First-principles data

| compound | space group | method | remark | result | expt. |
|---|---|---|---|---|---|
| IrPS | #31 | r2SCAN | - | volume 15.6 Å³ per atom | - |
| zinc cyanamide | #131 | HSE06 | - | volume 13.2 Å³ per atom | ZnCN2 (I-42d): volume 13.16 Å³/atom (293 K, diffraction) |
| CaY3Te4 | #221 | r2SCAN | - | calculated band gap 0.00 eV | - |
| K3Na5PbO6 | Pnma | r2SCAN | - | net magnetic moment 0.00 μB per atom | - |
| RaBaSb | I4/mmm | isotropic Eliashberg theory in PBEsol | - | superconducting temperature by isotropic Eliashberg theory 1.0 K | - |
| LuAgMgS3 | #160 | PBEsol | - | formation energy -1.33 eV per atom | - |
| PbNb5Se8 | #12 | r²SCAN, for the best-conducting or the mean polarisation | above a zero of ε1 at 0.75 eV that is too damped to count | energy of the lowest plasmon for the best-conducting or the mean polarisation 20.89 eV | - |
| RbFeZnAs2 | #119 | HSE06 | - | formation energy -0.43 eV per atom | - |
| YTe5 | #129 | r²SCAN+rVV10 | - | energy above competing phases 50 meV/atom; states at Fermi level 0.38 per eV per atom | - |
| Ba2SrWO6 | #14 | r2SCAN | - | calculated band gap 3.41 eV | - |
| spinel CuRh2S4 | #227 | r2SCAN | - | density 5.61 g/cm³; energy above competing phases -46 meV/atom; cohesive energy 4.38 eV/atom; states at Fermi level 0.75 per eV per atom | density 5.48 g/cm³ (cuprorhodisite) |
| LiCuBe | #74 | r2SCAN | - | formation energy 0.00 eV per atom | - |
| delafossite AgScO2 | R-3m | r2SCAN | - | density-of-states mass of the electrons 0.79 mₑ; electron mass in the lightest direction 0.31 mₑ; electron mass in the heaviest direction 1.33 mₑ; electrons' distance to the next band at their edge 2.15 eV; density-of-states mass of the holes 4.05 mₑ; hole mass in the lightest direction 0.82 mₑ | - |
| Mg2PCl | I-42d | r²SCAN+rVV10 | - | net magnetic moment 0.00 μB per atom | - |
| Sr2Hg2I | #194 | PBEsol | - | resistivity at 300 K of a square wire 8 nm wide 50.0 μΩ cm | - |
| Ac2NiPo6 | #38 | r²SCAN+rVV10 | - | volume 33.5 Å³ per atom | - |